DFT results

Formula  Symmetry  Case  Theory  Remark  Result  measured
AuAg2  I41/amd  neutral Ag vacancy (next to 8 Ag and 4 Au), 24-atom cell, Ag-rich  r²SCAN+SOC  doubtful: it includes the strain energy of another functional's geometry  formation energy 0.84 eV  -
ruthenium monoboride  Immm, no. 71  -  optB88-vdW  -  density of states within about 0.4 eV of the Fermi level 0.350 states/eV per atom  -
Sr2CuO3  Immm  C substituting for O (next to 2 Cu), 6.67% C  PBEsol  -  density of states within about 0.4 eV of the Fermi level 0.244 states/eV per atom  -
ordered Zr$_{0.5}$Ti$_{0.5}$O$_2$  I4$_1$md, no. 109  neutral missing Zr atom (V$_{\mathrm{Zr}}$), calculated in a cell of 36 atoms  r2SCAN  -  calculated widest gap near the Fermi level 1.842 eV; calculated gap between filled and empty levels 0.000 eV  undoped Zr0.5Ti0.5O2 (alloy, Pbcn): band gap = 3.65 eV (diffuse reflectance at room temperature)
La$_3$Pt$_2$  R$\bar{3}$, no. 148  -  vdW-DF3-opt1  -  density of states within about 0.4 eV of the Fermi level 0.970 states/eV per atom  -
IrSn  P-3m1  -  r²SCAN+rVV10  -  density of states within about 0.4 eV of the Fermi level 0.387 states/eV per atom  -
LaYMg$_2$Cd$_4$  P4/mmm, no. 123  -  HSE06  -  calculated band gap 0.00 eV  -
AgInHfS3  Cmcm  (010) surface, 15.0 Å film  r2SCAN  -  electron affinity 4.49 eV  -
PtPd3Te5Se3  P1  -  r²SCAN+D3(BJ)  -  density of states within about 0.4 eV of the Fermi level 0.418 states/eV per atom; energy of mixing from PtPd3Te8 and PtPd3Se8 in the C2/m structure 4.962 meV/atom  -
PdAgO$_3$  Cmmm, no. 65  -  MGGAC  doubtful: the average over energy may be far from the value at the Fermi level itself, and can even change the other way  density of states within about 0.4 eV of the Fermi level 0.383 states/eV per atom  -
Sc$_2$In$_3$(100) surface  P4/m, no. 83  17.7-Å-thick slab  LDA  doubtful: it includes the strain energy of another functional's geometry  surface energy 1.26 J/m2  -
Mg$_4$W$_3$TeO$_{16}$  C2, no. 5  -  BEEF-vdW  doubtful: it includes the strain energy of another functional's geometry  energy of mixing from MgWO4 and MgTeO4 in the P2/c structure -5.857 meV/atom  -
GeSiC(010) surface  Cm, no. 8  6.6-Å-thick slab  PBEsol  -  work function 4.52 eV  -
Ag2Sn  I4/mmm  (100) surface, 5.5 Å film  r²SCAN+SOC  -  density of states within about 0.2 eV of the Fermi level 0.277 states/eV per atom  -
β-molybdenum monoboride  -  -  r²SCAN+SOC  -  density of states within about 0.2 eV of the Fermi level 0.420 states/eV per atom; mean Fermi velocity 6.042 10⁵ m/s  -
LaFe3B4O12  R32  -  r2SCAN  not the ground state  calculated widest gap near the Fermi level 1.610 eV; calculated gap between filled and empty levels 1.610 eV  -
Nb$_{12}$Al$_{13}$Co  P2/m, no. 10  distant dopant pair  r2SCAN  doubtful: the cell, or its vacuum, may be too small for this result  interaction energy of the pair (negative for attraction) 0.214 eV  -
CaLa$_4$Ag$_5$  P4/mmm, no. 123  -  r2SCAN  -  density of states within about 0.2 eV of the Fermi level 0.835 states/eV per atom  -
CaPdRhGe$_2$  I$\bar{4}$m2, no. 119  neutral missing Ge atom (V$_{\mathrm{Ge}}$), calculated in a cell of 25 atoms  HSE06  -  density of states within about 0.4 eV of the Fermi level 0.408 states/eV per atom  -
HfMnAu$_4$  P4/mmm, no. 123  -  PBEsol  -  calculated band gap 0.00 eV  -
Lu$_2$V$_2$SeO$_7$  P1, no. 1  small pair separation  PBEsol  -  net spin moment of the cell 2 μB; largest spin moment on one atom 0.701 μB; interaction energy of the pair (negative for attraction) -0.804 eV  -
LaSF  Pnma  Cl substituting for F, 1 in 8  DSH  -  calculated widest gap near the Fermi level 4.588 eV; calculated gap between filled and empty levels 4.588 eV  undoped LaSF (tetragonal, PbFCl type, P4/nmm): optical gap = 3.0 eV (diffuse reflectance)
alpha-Sr$_2$VO$_4$(001) surface  I4/mmm, no. 139  18.9-Å-thick slab  r²SCAN+rVV10  -  magnetic moment 0.14 μB/atom  -
Zn2Cr3GaSe8  R-3m  neutral Ga interstitial, 28-atom cell  LDA  not the ground state; doubtful: the moment doesn't fit the electron count, so bands are partly filled on this k-mesh  net spin moment of the cell 17.37 μB; largest spin moment on one atom 2.703 μB  -